First-principles data

When the neutral V_In defect (site 2 of 4) in ordered In₀.₈Al₀.₂As (space group #8) (30-atom cell, μi = μi(pure element)) is calculated with PBE (remark: doubtful), the formation energy is 3.09 eV.

Experiment gives ZnO (P63mc) an ionisation energy of 7.92 eV. We ran PBE on a (100) slab of zinc(II) oxide (space group #136) (8.4 Å thin film) and found that its ionization potential is 5.63 eV.

We ran r2SCAN on the Zn_Al defect in vanadium aluminum carbide MAX phase (with 25% zinc) and found that its density of states within about 0.4 eV of the Fermi level is 0.553 states/eV per atom.

We ran PBEsol on a (112̄0) slab of N₂RuZr (space group #166) (8.2 Å thin film) and found that its mean distance to the nearest neighbour is 2.113 Å, its distance between the film's outermost nuclei is 6.500 Å and its shortest distance between two atoms is 2.069 Å.

We ran PBEsol on a (100) slab of CoFe₃ (space group #51) (7.9 Å thin film) and found that its theoretical band gap is 0.00 eV.

When the neutral C_Ge defect (next to 1 C) in CGe₅ (space group #189) (36 atoms per supercell) is calculated with PBE, the density of states within about 0.4 eV of the Fermi level is 0.109 states/eV per atom.

We ran PBE on the (100) surface of Ga3Al2Sb5 (space group I-4m2) (8.8 Å film) and found that its ionization potential is 4.67 eV.

We ran PBE+D3(BJ) on PtS₈SnZr₂ (space group #12) and found that its theoretical band gap is 0.57 eV.

When ordered GaSc₁.₅Al₀.₅BN₄ (space group #5) is calculated with rev-vdW-DF2, the hole mass (harmonic mean over directions) is 1.239 m_e.

We ran optB88-vdW on a neutral C vacancy in Hf2NbCN2 (space group P3m1) (24-atom cell, from the pure elements) (remark: doubtful: it includes the strain energy of another functional's geometry) and found that its formation energy is 1.87 eV.

When the (11-20) surface of PtAgCu3 (space group R3m) (6.8 Å film) is calculated with r2SCAN (remark: doubtful: it includes the strain energy of another functional's geometry), the surface energy is 1.56 J/m2.

We ran GW (G₀W₀@PBE) on KO₃RbSn₂ (space group #166) and found that its theoretical band gap is 2.04 eV.

When a (100) slab of D0a NbNi₃ (8.4 Å thin film) is calculated with PBEsol, the work function is 4.83 eV.

In experiments on BP (F-43m), the volume is 11.77 Å³/atom (diffraction). We ran MACE-MPA-0+D3(BJ) (machine-learned potential) on zinc-blende boron phosphide (space group #216) and found that its volume is 11.3 Å³/atom.

We ran optB88-vdW on the (10-10) surface of Ta2NbC3 (space group P-3m1) (8.2 Å film) and found that its work function is 4.11 eV.

When H₄K₂NP (space group #6) is calculated with HSE06, the theoretical band gap is 3.20 eV.

We ran PBEsol on a (110) slab of L10 FeNi (8.7 Å thin film) and found that its magnetic moment is 1.69 μB/atom.

We ran PBE0@PBE on the (11-20) surface of CdZnSe2 (space group P3m1) (6.3 Å film) and found that its electron affinity is 3.45 eV.

We ran LDA on a (010) slab of FTaV (space group #8) (6.1 Å thin film) and found that its mean distance to the nearest neighbour is 2.084 Å, its distance between the film's outermost nuclei is 5.991 Å and its shortest distance between two atoms is 2.042 Å.

We ran HSE06@PBE on WMoS3Se (space group Cm) and found that its theoretical smallest direct gap is 1.956 eV.

When the neutral Sᵢ defect in ordered Zr₀.₅Ti₀.₅S₂ (space group #11) (24-atom cell, μi = μi(pure element)) is calculated with PET-OMat-S (machine-learned potential), the formation energy is 1.97 eV.

When the neutral V_Rh defect in rhodium trifluoride (space group #167) (32 atoms per supercell) is calculated with PBEsol, the theoretical widest gap near the Fermi level is 0.212 eV and the theoretical gap between filled and empty levels is 0.024 eV.

When a sheet of Bi2Te3-type In2Te3 (space group R-3m) (1 layer) is calculated with PBE+D3(BJ), the work function is 5.31 eV.

We ran MACE-MPA-0 (machine-learned potential) on the neutral V_Ti defect in rhombohedral BTO (35-atom cell, μi = μi(pure element)) and found that its formation energy is 13.13 eV.